Q: What does RPBE give for HfZrC2 [Fd-3m]?
A: The near-Fermi-level density of states (DOS, window half-width ≈ 0.4 eV) is 0.152 states/eV per atom.

Q: What does LAK give for a free-standing 2D crystal of HfTiAs2Br2 (biaxial strain ε∥ = +2%) (remark: doubtful)?
A: The EA is 3.80 eV.

Q: What does DFT-PBE give for Cu3Zn2 [R-3m] (+1.5% biaxial strain parallel to (0001)) (remark: doubtful)?
A: The near-Fermi-level density of states (DOS, window half-width ≈ 0.2 eV) is 0.363 states/eV per atom.

Task: estimate the CHGNet 0.3.0 (machine-learned potential) result for HfZrTi2Ge4Si4 [C222] (+0.75% strain applied along the [010] axis).
Answer: energy difference ΔE with respect to the unstrained lattice 0.355 meV/atom and uniaxial stress (tension positive) 0.894 GPa

Q: What does r2SCAN+rVV10 give for Cu2CoAuP2 [Pmn21] (remark: doubtful: it includes the strain energy of another functional's geometry)?
A: The heat of formation is -0.01 eV per atom.

Q: What does PBE0 give for A-type yttrium oxide?
A: The calculated lowest direct bandgap is 6.911 eV.
Experimentally, Y2O3 (cubic bixbyite, Ia-3) has an optical gap of 5.71 eV (powder, diffuse reflectance).

Q: What does DFT (LDA) give for Fe2CoPd3Ni2 [Pmmm]?
A: The atomic volume is 12.0 Å3/atom.

Task: estimate the DFT-r2SCAN result for Cs2YAgF6 [Fm-3m] (remark: without LO-TO splitting).
Answer: maximum zone-center phonon frequency (no LO-TO splitting) 495 1/cm